Compound, Space group, Case, experiment, Theory, Remark, Result
Fe1 Ge1 Mn1, P6_3/mmc, at 6 gigapascals, "Fe1 Ge1 Mn1 (MnGeNi type, hexagonal, P63/mmc) at ambient pressure: a = 4.104, c = 5.223 Å", PBEsol, -, unit cell dimension a 4.011 Å; cell parameter along the c axis 4.898 Å; calculated density 8.925 g/cm3; ⟨dNN⟩ 2.360 Å; minimum first-shell distance around Fe 2.316 Å; d_max from Fe to its first coordination shell 2.620 Å
Al1 In3 S4, Pm, -, -, HSE06, -, calculated band gap Eg 2.08 eV
Fe1 N1 Zr2, P6_3/mmc, -, -, r²SCAN, -, density of states within about 0.2 eV of the Fermi energy 0.446 states/eV per atom; spin polarization near the Fermi level 10.76 %; largest single-site spin moment (m_max) 2.306 Bohr magnetons
Fe4 Re1 V1, F-43m, "(001) biaxial strain, ε = +1%", -, r²SCAN, doubtful, density of states within about 0.2 eV of the Fermi energy 0.928 states/eV per atom; spin polarization near the Fermi level -4.71 %; largest single-site spin moment (m_max) 2.689 Bohr magnetons; orbital moment of the most magnetic element 0.059 Bohr magnetons; strain energy 2.573 meV atom⁻¹; mean in-plane stress σ∥ (positive = tensile) 3.333 GPa
Al1 As1 O4, C222_1, -, -, LDA, -, harmonic mean of the directional hole effective masses 2.551 m0
LaMnSb2, P4/nmm, on the lattice of YMnSb2, -, PBEsol, -, magnetic moment per atom 0.00 μB/atom
SiO2, Ama2, at 12 GPa, "SiO2 (P42/mnm) at ambient pressure: optical gap = 8.75 eV (single crystal, 290 K, optical absorption threshold)", r2SCAN0, -, calculated min. direct gap 9.612 eV
Mg1 Pb4 Se4 Te1, R3m, -, -, PET-OMAD-S (machine-learned potential), -, G_VRH 22.56 GPa; polycrystalline Young's modulus (Hill) 58.37 GPa; isotropic Poisson ratio (VRH) 0.293; polycrystalline longitudinal elastic wave velocity vl 3.157 km s⁻¹; polycrystalline transverse sound velocity 1.707 km s⁻¹; Debye temperature (elastic) 187.2 K
Ba4Pd, Pm-3m, -, -, MACE-MPA-0 (machine-learned potential), -, formation enthalpy -0.24 eV/atom
Fe3 Si4, C2/m, treated as non-magnetic, -, BEEF-vdW, -, atomic volume 12.7 A^3/atom
Co1 Fe2 Ni8, C2/m, -, -, EAM (force field), -, atomic volume 11.0 A^3/atom
Nb5 W4, P-3m1, -, -, SG4, -, density of states within about 0.2 eV of the Fermi energy 0.710 states/eV per atom
As1 Ba1 Y1, I4/mmm, -, -, r²SCAN, -, formation enthalpy -1.08 eV/atom
Br5 Cs2 O1 Ta1, I4mm, using the Cs2TaOCl5 cell parameters, -, HSE06, -, ⟨dNN⟩ 2.630 Å; mean distance between the Br site and its first-shell neighbors 2.600 Å
F3 In2 P3 Sc2, C2, -, -, HSE06, -, atomic volume 20.5 A^3/atom
Co1 Mg1 Ni3 O8, R-3m, -, -, r2SCAN+rVV10, -, atomic volume 9.9 A^3/atom